DFT (LDA) predicts that O9 Pb3 Ti2 Zr1 in #65 has a volume of 12.5 Å³/atom.
Tersoff (force field) predicts that C1 Si9 in #8 (-3.6% uniaxial strain along [001]) has a volume of 17.2 Å³/atom.
PET-OMAD-S (machine-learned potential) predicts that HfSi3O8 in C2 has a volume of 18.0 Å³/atom.
PET-OMat-S (machine-learned potential) predicts that In5N2Sb3 in I-4m2 (+0.8% biaxial strain in the (001) plane) has a volume of 27.1 Å³/atom.
PET-MAD-S 1.6+D3(BJ) (machine-learned potential) predicts that SnGeSSe3 in P3m1 has a volume of 23.7 Å³/atom.
DFT-PBEsol gives Ag1 In1 La2 Sb4 in #115 (at 3 GPa) a volume of 25.8 Å³/atom.
As measured, HgI2 (P42/nmc) has a volume of 39.46 Å³/atom (diffraction). r2SCAN+D3(BJ) gives alpha-HgI2 a volume of 40.9 Å³/atom.
AM05 gives La2PtAu in Amm2 a volume of 25.5 Å³/atom.